Computed values

Ti3NiSi3 (C2/m, monoclinic) by r2SCAN → volume per atom 14.1 Å³ per atom
Li2ScHfN3 (P2/m, monoclinic) by r2SCAN → volume per atom 10.3 Å³ per atom
thallium(I) metaphosphate (P21/c, monoclinic) by HSE06 → volume per atom 18.2 Å³ per atom
Ag2BeSnTe4 (I-42m, tetragonal) by r²SCAN+rVV10 → volume per atom 29.8 Å³ per atom
NiRh3O8 (Fmmm, orthorhombic) by r²SCAN+U → volume per atom 10.2 Å³ per atom
α-niobium subcarbide (Pnma, orthorhombic) by r2SCAN → volume per atom 14.1 Å³ per atom
Re2PtN (P-6m2, hexagonal) by r2SCAN → volume per atom 12.4 Å³ per atom
Na2Mo3Te4 (P-1) by r²SCAN+rVV10 → volume per atom 24.9 Å³ per atom
K2YPd5As2 (I4/mmm, tetragonal) by r2SCAN → volume per atom 21.3 Å³ per atom
tungsten sulfide selenide (P321, trigonal) by optB86b-vdW → volume per atom 20.1 Å³ per atom
Ta5Sn2C4 (P-3m1, trigonal) by r2SCAN → volume per atom 14.8 Å³ per atom
Sb2TeSe2 (R3m) by r²SCAN+rVV10 → volume per atom 29.0 Å³ per atom [experiment: volume 28.79 Å³/atom (diffraction)]
ZnGaBr3 (P21/c, monoclinic) by r2SCAN → volume per atom 32.5 Å³ per atom
TaGaAl2 (I4/mmm, tetragonal) by r2SCAN → volume per atom 15.6 Å³ per atom
CsBa6ScRu4O18 (P-3m1, trigonal) by r²SCAN+rVV10 → volume per atom 15.9 Å³ per atom
RbPt2IrSe6 (C2/m, monoclinic) by r²SCAN+rVV10 → volume per atom 28.6 Å³ per atom